DFT results

Au1 Cu1 [No. 123], using the NiCu cell parameters | PBEsol | average nearest-neighbor distance: 2.465 Å | average Au-site bond length (12 nearest neighbors): 2.479 Å
cooperite (platinum monosulfide), +1% [001] uniaxial strain | optB88-vdW | volume per atom: 19.1 A^3/atom; vs experiment: unstrained PtS (P42/mmc): volume = 18.36 Å³/atom (diffraction)
K2NiF4-type Ba2ZrO4 | rigid-ion Morse (force field) | volume per atom: 17.0 A^3/atom; vs experiment: volume = 17.16 Å³/atom (diffraction)
magnesia, -1% (001) biaxial strain | PBEsol | compression modulus: 166 GPa; vs experiment: unstrained MgO (periclase, Fm-3m): bulk modulus = 162.8 GPa (298 K, adiabatic, Voigt-Reuss-Hill average)
Ta1 Ti1 W2 [No. 99] | PBEsol | cell parameter a: 3.159 Å | unit cell dimension c: 6.472 Å | mass per unit volume: 15.33 g cm⁻³ | average nearest-neighbor distance: 2.732 Å
Al2 In1 N4 Sc1 [No. 99] | PBE | orientationally averaged effective hole mass (harmonic average): 0.559 m₀
Al1 In2 Sb3 [No. 156] | PET-OMAD-S (machine-learned potential) | elastic tensor component C44: 21.25 GPa | Poisson's ratio (Hill): 0.276 | Vickers hardness predicted by an empirical model: 3.634 GPa | polycrystalline longitudinal elastic wave velocity v_l: 3.841 km/s | transverse sound velocity v_t of the polycrystalline aggregate: 2.137 km/s | Debye temperature Θ_D from the average sound velocity: 221.7 K
Bi1 In1 N3 Sc1 [No. 107] | PET-MAD-S 1.6 (machine-learned potential) (remark: without LO-TO splitting) | highest-frequency Γ mode without LO–TO splitting: 546 cm-1
Al1 B1 N2 [No. 156], uniaxially strained by -2.25% along [1-100], zero transverse strain | PBEsol | electron effective mass: 0.49 m₀
NaCl-type lanthanum phosphide | PBEsol | density of states N(E) averaged over approximately E_F ± 0.2 eV: 0.113 states/eV per atom
3C-SiC [F-43m], at 4 GPa | PBEsol | volume per atom: 10.2 A^3/atom; vs experiment: SiC (F-43m) at ambient pressure: volume = 10.35 Å³/atom (diffraction)
MoSi2-type Ti2Pd, +0.75% (001) biaxial strain | PBEsol | volume per atom: 15.6 A^3/atom; vs experiment: unstrained Ti2Pd (I4/mmm): volume = 16.00 Å³/atom (diffraction)
δ-AuSn [No. 194] | PBEsol | ab-plane electron-phonon resistivity at 300 K: 9.945 μΩ-cm | phonon-limited resistivity along the c axis at 300 K: 13.95 μΩ-cm | EPC constant λ: 0.491 | electron mean free path (EMFP) at 300 K: 10.44 nm; vs experiment: resistivity = 8 μΩ cm (298 K), resistivity = 11.1 μΩ cm (298 K)
Lu1 Rb1 S2 [No. 166] | PBEsol | lowest q = 0 optical phonon frequency ν_opt (minus sign if imaginary): 71.72 cm-1 | average κ_L at 300 K: 4.614 W/mK | lattice thermal conductivity perpendicular to the c axis at 300 K: 5.492 W/mK | lattice thermal conductivity parallel to c (300 K): 2.859 W/mK | lattice thermal conductivity (κ_xx + κ_yy + κ_zz)/3 at 300 K with one isotope per element: 4.680 W/mK
half-Heusler MgCuBi | LDA | volume per atom: 20.5 A^3/atom
zinc-blende boron phosphide [No. 216], -1.2% (001) biaxial strain | LDA | orientationally averaged effective hole mass (harmonic average): 0.280 m₀